Computed values

| compound | symmetry | method | V/N [Å^3/atom] | experiment |
|---|---|---|---|---|
| ZrRu2SiGe | I4mm | MACE-MPA-0 (machine-learned potential) | 16.5 | - |
| TaWSi4 | P4/mmm | PBEsol | 13.8 | - |
| Ag3Zn6GaB2O12 | I222 | PBEsol | 11.1 | - |
| HfTiSn | P-62m | r²SCAN+SOC | 20.4 | - |
| SrCaZnN2 | I4mm | r²SCAN+SOC | 17.6 | - |
| Sc3Pt2Ga3 | P-62m | r²SCAN+SOC | 18.2 | - |
| monoclinic Lu2O3 | - | HSE06 | 13.0 | Lu2O3 (I213): volume 13.94 Å³/atom (diffraction) |
| LaPdGaAl | R3m | r²SCAN+SOC | 21.8 | - |
| Pt5Zn2Al | Pbam | r2SCAN | 14.5 | - |
| ZrSe | P63/mmc | HISS+SOC | 19.5 | - |
| CsKTeSe | P3m1 | r2SCAN | 44.8 | - |
| Co3Pt4Ni | I4/mmm | EAM (force field) | 12.8 | - |
| Hf4Ni3Au | Pm | PET-OMat-S (machine-learned potential) | 17.2 | - |
| ScMnSi | P4/nmm | MACE-MPA-0 (machine-learned potential) | 16.1 | - |
| In2Ga4Te3S3 | Cm | r²SCAN+D3(BJ) | 27.1 | - |
| TaNbWVS8 | Pmm2 | rVV10 | 19.3 | - |